PBEsol predicts that tetragonal barium diselenide [I4/mmm] has a frequency of the lowest Γ-point optical mode (negative values denote imaginary frequencies) of 49.37 cm-1.

PET-OMat-S (machine-learned potential) predicts that trigonal CGeSi [P3m1] (6 GPa) has a frequency of the lowest Γ-point optical mode (negative values denote imaginary frequencies) of 115.8 cm-1.

PBEsol predicts that rhombohedral Ga₃Hf₂Ni [R3̄m] has a frequency of the lowest Γ-point optical mode (negative values denote imaginary frequencies) of 88.41 cm-1.

PBEsol gives orthorhombic Al₂Cu₃Ir [Cmmm] a frequency of the lowest Γ-point optical mode (negative values denote imaginary frequencies) of 121.9 cm-1.

LDA gives orthorhombic nickel ditelluride [Pnnm] a frequency of the lowest Γ-point optical mode (negative values denote imaginary frequencies) of 67.36 cm-1.

r2SCAN predicts that Lu2S3 [Fddd] has a frequency of the lowest Γ-point optical mode (negative values denote imaginary frequencies) of 44.31 cm-1, a one-third of the trace of the high-frequency dielectric tensor of 5.703 and a direction-averaged n(0) of 2.388.

CHGNet 0.3.0 (machine-learned potential) predicts that half-Heusler CuMgBi [F-43m] (at 3 GPa) has a frequency of the lowest Γ-point optical mode (negative values denote imaginary frequencies) of 89.06 cm-1.

PET-OMat-S (machine-learned potential) predicts that β-manganese monoboride (+2% biaxial strain in (100), no Poisson relaxation) has a frequency of the lowest Γ-point optical mode (negative values denote imaginary frequencies) of 215.1 cm-1.

r2SCAN gives TiO2 [Pna21] (+2% uniaxial strain along [010], other dimensions held) a frequency of the lowest Γ-point optical mode (negative values denote imaginary frequencies) of 55.30 cm-1, a one-third of the trace of the high-frequency dielectric tensor of 3.000 and a direction-averaged n(0) of 1.732. Experimentally, unstrained TiO2 (P42/mnm) has an electronic permittivity of 6.34 (average over crystal directions). Experimentally, unstrained TiO2 (phase not stated) has a refractive index of 2.584 (single crystal).

MACE-MPA-0 (machine-learned potential) predicts that KInO2 [P63/mmc] (+1% biaxial strain in the (11-20) plane) has a frequency of the lowest Γ-point optical mode (negative values denote imaginary frequencies) of 45.61 cm-1.

PET-MAD-S 1.6 (machine-learned potential) predicts that rhombohedral CaRaSe₂ [R3̄m] has a frequency of the lowest Γ-point optical mode (negative values denote imaginary frequencies) of 77.65 cm-1.

r2SCAN gives orthorhombic CsPbBr3 [Pnma] (+0.8% uniaxial strain along [010]) a frequency of the lowest Γ-point optical mode (negative values denote imaginary frequencies) of 19.15 cm-1, a one-third of the trace of the high-frequency dielectric tensor of 3.632 and a direction-averaged n(0) of 1.906.

PBEsol gives tetragonal AlGaLa₆Zn₄ [I4/mmm] a frequency of the lowest Γ-point optical mode (negative values denote imaginary frequencies) of 28.75 cm-1.

PET-OMat-S (machine-learned potential) gives tetragonal HfN₂Sr [P4/nmm] a frequency of the lowest Γ-point optical mode (negative values denote imaginary frequencies) of 74.89 cm-1, a direction-averaged lattice contribution to the thermal conductivity at room temperature of 4.736 W/(m K), a κ_lat ⊥ c at room temperature of 5.046 W/(m K), a c-axis lattice thermal conductivity at room temperature of 4.115 W/(m K) and a κ_l,avg (300 K, no isotope scattering) of 4.746 W/(m K).

HSE06 predicts that trigonal F₆LiTiTl [P312] has a frequency of the lowest Γ-point optical mode (negative values denote imaginary frequencies) of 45.81 cm-1.

PBEsol predicts that trigonal CdCl₆RhTl [P312] (under biaxial strain of +1% in the (101̄0) plane) has a frequency of the lowest Γ-point optical mode (negative values denote imaginary frequencies) of 28.12 cm-1.

PET-MAD-S 1.6 (machine-learned potential) gives orthorhombic As₄MoTaW₂ [Amm2] a frequency of the lowest Γ-point optical mode (negative values denote imaginary frequencies) of 76.05 cm-1.

PBEsol predicts that tetragonal InTa₂ [I4/mmm] has a frequency of the lowest Γ-point optical mode (negative values denote imaginary frequencies) of 144.5 cm-1.

PET-OMAD-S (machine-learned potential) predicts that tetragonal BaLaSr₂ [P4/mmm] (remark: doubtful: it relaxed to a cell whose proportions differ from the given one's by over 8%) has a frequency of the lowest Γ-point optical mode (negative values denote imaginary frequencies) of 52.09 cm-1.

PBEsol predicts that monoclinic AsBi₂SbY₄ [P2/m] has a frequency of the lowest Γ-point optical mode (negative values denote imaginary frequencies) of 59.02 cm-1.

PET-OMat-S (machine-learned potential) predicts that orthorhombic As₂Ga₅PSb₂ [Imm2] has a frequency of the lowest Γ-point optical mode (negative values denote imaginary frequencies) of 52.61 cm-1, a direction-averaged lattice contribution to the thermal conductivity at room temperature of 14.48 W/(m K) and a κ_l,avg (300 K, no isotope scattering) of 14.73 W/(m K).

PBEsol predicts that monoclinic AsCo₂S₂Sb [P2₁] (+3% axial strain along [001] at fixed cross-section) has a frequency of the lowest Γ-point optical mode (negative values denote imaginary frequencies) of 120.2 cm-1.

LDA gives Cu2Ge [Fm-3m] a frequency of the lowest Γ-point optical mode (negative values denote imaginary frequencies) of 155.8 cm-1.

HSE06 gives full-Heusler Co₂GeMn a frequency of the lowest Γ-point optical mode (negative values denote imaginary frequencies) of 205.0 cm-1.

PBEsol gives cubic strontium hexafluorogermanate [Fm3̄m] (under biaxial strain of -1.2% in the (111) plane) a frequency of the lowest Γ-point optical mode (negative values denote imaginary frequencies) of -33.45 cm-1, a one-third of the trace of the high-frequency dielectric tensor of 1.879, a direction-averaged n(0) of 1.371 and a birefringence (n_e − n_o) of 0.005.

GFN1-xTB (tight binding) gives GeBi2SeTe3 [R3m] (+3.6% biaxial strain in the (11-20) plane) a frequency of the lowest Γ-point optical mode (negative values denote imaginary frequencies) of 25.05 cm-1.

HSEsol predicts that tetragonal HgMgYZn₂ [I4̄m2] has a frequency of the lowest Γ-point optical mode (negative values denote imaginary frequencies) of 85.46 cm-1.

PBEsol gives CdZn3Hg2S5Se [Cm] (+3.6% biaxial strain in the (001) plane) a frequency of the lowest Γ-point optical mode (negative values denote imaginary frequencies) of 18.06 cm-1.

MACE-MPA-0 (machine-learned potential) predicts that orthorhombic CaHf₂MgO₆ [Imm2] has a frequency of the lowest Γ-point optical mode (negative values denote imaginary frequencies) of 66.52 cm-1.

PET-OMAD-S+D3(BJ) (machine-learned potential) gives trigonal CdO₆SeTi [P312] (with the lattice vectors of CdTiTeO₆) a frequency of the lowest Γ-point optical mode (negative values denote imaginary frequencies) of 91.57 cm-1.

PBEsol gives monoclinic Cd₃Si₂Sn₂Sr₂Zn [C2] a frequency of the lowest Γ-point optical mode (negative values denote imaginary frequencies) of -55.57 cm-1.

MACE-MPA-0 (machine-learned potential) gives cubic Cr₄NbTi [F4̄3m] a frequency of the lowest Γ-point optical mode (negative values denote imaginary frequencies) of 150.7 cm-1.